DFT results

GW (G0W0 from PBE) run on rock-salt potassium iodide finished: computed energy gap = 6.28 eV; vs observed: band gap = 6.17 eV
HSE06@PBE run on zirconium chloronitride, two-dimensional crystal, ε_biax = -2.4% in plane finished: computed energy gap = 3.40 eV
PBE run on Fe3Co (space group Cmmm), -1.5% uniaxial strain along [010] finished: computed energy gap = 0.00 eV
PBEsol run on hexagonal tripotassium antimonide, (0001) biaxial strain, ε = -1% finished: computed energy gap = 0.42 eV; vs observed: unstrained K3Sb (α, P63/mmc): band gap = 1.1 eV
r²SCAN run on cubic FeAu7 (space group Im-3m) finished: computed energy gap = 0.00 eV
HSE06 run on hexagonal Zn4InGaO7 (space group P6_3/mmc) finished: computed energy gap = 2.63 eV; vs observed: Zn4InGaO7 (amorphous): optical gap = 2.85 eV (298 K, nominal target composition, film Zn content differs, Tauc plot)
HSE06@PBE run on CdI2-type magnesium diiodide finished: computed energy gap = 4.44 eV
HSE06@PBE run on trigonal GST147 (remark: doubtful: the step to a band edge, which was taken from another method's bands, may not hold here) finished: computed energy gap = 0.26 eV; vs observed: GeSb4Te7 (amorphous): optical gap = 0.5 eV (film, optical transmission)
PBEsol0 run on tetragonal ScInN2 (space group P4/mmm) finished: computed energy gap = 2.05 eV
HSE06 run on In3GaSe2S2 (space group P3m1), +3% biaxial strain in the (0001) plane (remark: doubtful: the step to a band edge, which was taken from another method's bands, may not hold here) finished: computed energy gap = 0.73 eV
HSE06@PBE run on monoclinic TaNbO5 (space group P2_1/m), (001) biaxial strain, ε = +3% finished: computed energy gap = 3.41 eV
r²SCAN run on CaSrHfTiO6 (space group Pmm2) finished: computed energy gap = 3.37 eV
PBE+D3(BJ) run on CdCl2 (space group R-3m), +2% biaxial strain in the (0001) plane, other dimensions held finished: computed energy gap = 3.32 eV; vs observed: unstrained CdCl2 (R-3m): band gap = 6.4 eV (single crystal, near-normal-incidence reflectance)
HSE06@PBE run on orthorhombic CdZnSiO4 (space group Imma) finished: computed energy gap = 2.76 eV
vdW-DF-cx run on wurtzite magnesium selenide finished: computed energy gap = 2.69 eV; vs observed: MgSe (zincblende, F-43m): band gap = 4.0 eV
GW (G0W0 from PBE) run on wurtzite BP (space group P63mc) finished: computed energy gap = 1.66 eV; vs observed: BP (F-43m): band gap = 2.0 eV (298 K)
r²SCAN run on trigonal ZrTa3Nb4N8 (space group P3m1) finished: computed energy gap = 0.00 eV
PBE run on InAlO3, two-dimensional crystal, constrained to the GaAlO3 lattice finished: computed energy gap = 0.93 eV
HSE06@PBE run on 2H-gallium monosulfide finished: computed energy gap = 2.25 eV; vs observed: band gap = 2.5 eV
PBE0 run on orthorhombic Hf2ZrGeO8 (space group C222) finished: computed energy gap = 6.24 eV
GW (G0W0 from LDA) run on cubic perovskite calcium hafnium oxide (space group Pm-3m) finished: computed energy gap = 5.49 eV
GW (G0W0 from PBE) run on tetragonal InAlP2 (space group P-4m2) finished: computed energy gap = 2.27 eV; vs observed: In0.5Al0.5P (zincblende random alloy, F-43m): smallest direct gap = 2.6 eV (film, low-temperature optical absorption)
PBE run on trigonal Mg2Zn2S3Se (space group P3m1), (0001) biaxial strain, ε = -0.8% finished: computed energy gap = 1.93 eV
PBE run on cubic TiW2Al (space group Fm-3m) finished: computed energy gap = 0.00 eV
GFN1-xTB (tight binding) run on trigonal SiGe (space group P-3m1), (0001) biaxial strain, ε = +1.2% finished: computed energy gap = 0.23 eV; vs observed: Si0.5Ge0.5 (alloy, amorphous): optical gap = 1.45 eV (film, hydrogenated a-Si,Ge:H, about 50 at.% Ge, glow discharge, Tauc plot)
LDA run on tetragonal InGaAl2N4 (space group P-42m), uniaxial strain ∥ [001]: -1.6% finished: computed energy gap = 2.03 eV
HSE06 run on Cs2PdI6 (space group Fm-3m), -1% uniaxial strain along [110] finished: computed energy gap = 0.39 eV
HSE06 run on orthorhombic InAlAsSb (space group Pmm2), constrained to the InGaAsSb lattice finished: computed energy gap = 0.64 eV
HSE06@PBE run on tetragonal Sr2SnHfO6 (space group P4/mmm), at a pressure of 8 GPa finished: computed energy gap = 4.96 eV
HSE06 run on tetragonal GaScN2 (space group P-4m2) finished: computed energy gap = 3.18 eV
HSE03 run on BiScTe3, two-dimensional crystal finished: computed energy gap = 1.73 eV
TPSS run on orthorhombic ZrHf2NbN4 (space group Cmmm) finished: computed energy gap = 0.00 eV